DFT results

ScLuTa2O8 (P2), -1.5% uniaxial strain along [001]; PET-OMat-S (machine-learned potential); atomic volume 12.2 A^3/atom
ordered Cd0.5Zn0.5S (#156), +1.5% uniaxial strain along [1-100]; DFT-PBE (remark: without LO-TO splitting); highest-frequency Γ mode without LO–TO splitting 308 cm-1
W3MoGeSi7 (Cm); PET-MAD-S 1.6 (machine-learned potential); atomic volume 13.5 A^3/atom
ZnCdMgO3 (#156), -1.5% uniaxial strain along [1-100]; PBE+D3(BJ); harmonic mean of the directional hole effective masses 1.155 m_e; E(ε) − E(0) 1.442 meV/atom; stress along the uniaxial loading direction (positive for tension) -2.841 GPa
ordered AlP0.5As0.5 (#115); PET-OMat-S (machine-learned potential); atomic volume 22.2 A^3/atom
ZrTi7N4 (Cm), -1% biaxial strain in the (001) plane; PET-OMat-S (machine-learned potential); atomic volume 12.8 A^3/atom
NbTa2N3 (#8); revTPSS; atomic volume 10.9 A^3/atom
NbTaY2O8 (#3); RPBE; harmonic mean of the directional hole effective masses 1.880 m_e
Ru2Co2CuAl3 (P2/m); SevenNet-0 (machine-learned potential) (remark: without LO-TO splitting); highest-frequency Γ mode without LO–TO splitting 347 cm-1
SnFCl (#129); DFT-PBEsol; lowest zone-center optical phonon frequency (negative if imaginary) -55.34 cm-1
Sn8AuAg (#21), on the lattice of NiAuSn8; DFT-PBEsol; mean density of states in a window of roughly ±0.2 eV centred on EF 0.422 states/eV per atom
SnFe5N6 (#12); PET-OMat-S (machine-learned potential); lowest zone-center optical phonon frequency (negative if imaginary) 88.21 cm-1
PbNiPd (#129); DFT-PBEsol; mass per unit volume 12.21 g cm⁻³; average distance from each atom to its closest neighbor 2.671 Å; cell parameter a 3.978 Å; length of lattice vector c 6.402 Å; average of the 9 shortest interatomic distances from the Pb site 2.776 Å
Al2YLaO6 (#155), +2.4% uniaxial strain along [11-20]; vdW-DF-cx (remark: doubtful: the cells may differ in a second way, such as a distortion that only some of them made, so their differences needn't come from the stated change); harmonic mean of the directional hole effective masses 1.070 m_e
PbMgFe4 (#187), at 10 GPa; CHGNet 0.3.0 (machine-learned potential); atomic volume 13.8 A^3/atom
V3Cu2S6Te (#189); DFT (LDA); formation enthalpy -0.86 eV per atom
ordered In0.5Ga0.5Se (#123), +4.5% biaxial strain in the (001) plane; SCAN (remark: doubtful); mean magnitude of the group velocity on the Fermi surface 8.189 10⁵ m/s; E(ε) − E(0) 19.11 meV/atom
MgCd4ZnTe6 (Cm), +1% biaxial strain in the (001) plane, other dimensions held; DFT-PBE; calculated direct gap Eg,dir 0.792 eV
TaYO4 (#115); DFT (LDA); harmonic mean of the directional hole effective masses 1.326 m_e
SnZrSr2O6 (#25); DFT-PBEsol; mass per unit volume 5.794 g cm⁻³; average distance from each atom to its closest neighbor 2.185 Å; cell parameter a 4.107 Å; b-axis length 8.155 Å; length of lattice vector c 4.117 Å; average of the 4 shortest interatomic distances from the Sr site 2.812 Å
Ga6P5As (#156); DFT-HSE06; calculated bandgap 1.73 eV
OsNbLi2S6 (#146); SevenNet-0 (machine-learned potential); atomic volume 18.2 A^3/atom
Cr4MgCoO8 (#216); PET-OMat-S (machine-learned potential) (remark: not the ground state); bulk modulus B0 168 GPa
Sb2SSeI2 (#11); PBE+D3(BJ); shortest center-to-vertex distance in the S coordination polyhedron 2.512 Å; maximum first-shell bond length around sulfur 2.686 Å
wurtzite InP (#186), +4.5% shear strain between [11-20] and [1-100]; GW (G0W0@LDA); calculated bandgap 0.89 eV; vs expt.: InP (P63mc): band gap = 1.42 eV (nanostructure, 300 K, photoluminescence)
Ruddlesden-Popper CoLa2O4 (#139), spins ferromagnetic; DFT-PBEsol; magnetic moment per atom 0.23 μ_B/atom
Sn2Ni8ZrBa (#65); DFT-PBEsol (remark: doubtful: it includes the strain energy of another functional's geometry); formation enthalpy -0.07 eV per atom
Ta3W2 (#69); r2SCAN+rVV10; mean density of states in a window of roughly ±0.2 eV centred on EF 0.842 states/eV per atom
HgTe (#216); DFT-PBE; average distance from each atom to its closest neighbor 2.882 Å; cell parameter a 6.656 Å; shortest Hg nearest-neighbor distance 2.882 Å; vs expt.: a = 6.4 Å (zincblende (B3))
high cristobalite (SiO2), +0.5% biaxial strain in the (111) plane; non-SCC DFTB (tight binding) (remark: without LO-TO splitting); highest-frequency Γ mode without LO–TO splitting 1267 cm-1; vs expt.: unstrained SiO2 (P42/mnm): highest zone-centre phonon = 966.2 cm⁻¹ (Raman)
ordered W0.5Mo0.5Se2, freestanding sheet, +0.75% uniaxial strain along a shortest lattice vector; DFT-HSE06 (remark: doubtful: the k-points may have missed a band edge, or a crossing of bands); calculated bandgap 2.10 eV
PdPtGeSi (#6); DFT-r2SCAN (remark: doubtful: it includes the strain energy of another functional's geometry); formation enthalpy -0.53 eV per atom